Calculated properties

| Compound | Symmetry | System | Functional | Remark | Result | experimental value |
|---|---|---|---|---|---|---|
| ScMn$_6$Ge$_6$ | No. 191 | - | DFT-r2SCAN | - | net magnetic moment 0.97 μB/atom | - |
| TaNbAsP | No. 44 | +1.6% [010] uniaxial strain | WC | - | density of states within about 0.2 eV of the Fermi level 0.151 states/eV per atom; mean Fermi velocity 3.502 10⁵ m/s | - |
| CdZn$_3$O$_4$ | No. 6 | (001) biaxial strain, ε = -1.5% | BLYP | - | theoretical smallest direct gap 0.412 eV | CdZn3O4 (alloy, P63mc): band gap 2.46 eV (film, near-band-edge luminescence) |
| ZnCdO2 | Cm | +2% biaxial strain in the (010) plane | DFT-PBE | - | volume 14.7 Å³/atom | - |
| Ir2PtNiSi4 | Amm2 | -3.6% biaxial strain in the (010) plane, other dimensions held | DFT-PBEsol | - | mean distance to the nearest neighbour 2.330 Å; shortest distance from Ir to its first shell of neighbours 2.385 Å; longest distance from Ir to its first shell of neighbours 2.467 Å | - |
| sarcopside-type Ni$_3$P$_2$O$_8$ | - | under an applied pressure of 3 GPa | DFT-PBEsol | doubtful | hole mass (harmonic mean over directions) 1.823 m_e | - |
| ZrTi$_3$O$_8$ | No. 65 | sheared by +3% between the [100] and [010] axes | PBE0 | - | theoretical smallest direct gap 4.529 eV | - |
| NaO3Cl | P21/m | - | PBEsol+D3 | - | bulk modulus 36 GPa | NaO3Cl (phase not stated): bulk modulus 25.6 GPa (293 K, cubic, from single-crystal elastic constants) |
| Cd5S4Se | I4/mmm | - | DFT-PBEsol | - | theoretical band gap 0.00 eV | - |
| Tl2MnCoBr6 | P-3m1 | - | DFT-PBE | - | volume 30.6 Å³/atom | - |
| PtCo$_3$Si$_4$ | No. 146 | - | GFN1-xTB (tight binding) | - | bulk modulus 147 GPa | - |
| titanium monocarbide | No. 187 | - | DFT (LDA) | - | volume 10.2 Å³/atom | TiC (Fm-3m): volume 10.13 Å³/atom (diffraction) |
| LiCuSi2 | Cmcm | - | DFT-PBE | - | density of states within about 0.2 eV of the Fermi level 0.208 states/eV per atom | - |
| RbNa$_3$O$_2$ | No. 164 | lattice parameters set to RbAg$_3$O$_2$ values | r2SCAN+D3(BJ) | - | hole mass (harmonic mean over directions) 1.159 m_e | - |
| ZrSSe | - | freestanding sheet | DFT-PBEsol | doubtful | ionization energy 5.76 eV | - |
| In$_2$Sc$_3$N$_5$ | No. 71 | - | PET-OMAD-S (machine-learned potential) | - | lowest optical phonon at the zone centre (negative if imaginary) 111.1 cm⁻¹ | - |
| Cs$_2$AuO$_4$ | No. 139 | - | DFT-PBEsol | - | density 6.950 g/cm³; mean distance to the nearest neighbour 2.265 Å; lattice constant a 4.160 Å; lattice constant c 14.54 Å; mean distance from the O site to its first shell of neighbours 2.030 Å | - |
| RuCoCl6 | - | sheet | AM05 | - | density of states within about 0.2 eV of the Fermi level 0.932 states/eV per atom; spin polarisation near the Fermi level -66.19 %; largest spin moment on one atom 0.498 μB | - |
| RuFe | Pm-3m | - | vdW-DF-cx | - | formation energy 0.19 eV/atom | - |
| GeCrTe3 | - | sheet, +4% biaxial strain in its plane | DFT-PBE | - | electron affinity 4.61 eV | - |
| ZrVO4 | P-3m1 | - | DFT (LDA) | - | theoretical band gap 0.00 eV | - |
| Eu$_6$Ag$_8$Cu$_{15}$ | No. 225 | - | PBE+U | - | volume 18.5 Å³/atom | - |
| cubic perovskite BZO | - | +2.25% [001] uniaxial strain | PET-OMat-S (machine-learned potential) | - | volume 15.4 Å³/atom | unstrained BaZrO3 (Pm-3m): volume 14.73 Å³/atom (diffraction) |
| Ti$_2$CO$_2$ | No. 119 | - | PBE+D3(BJ) | - | lowest optical phonon at the zone centre (negative if imaginary) 166.1 cm⁻¹ | - |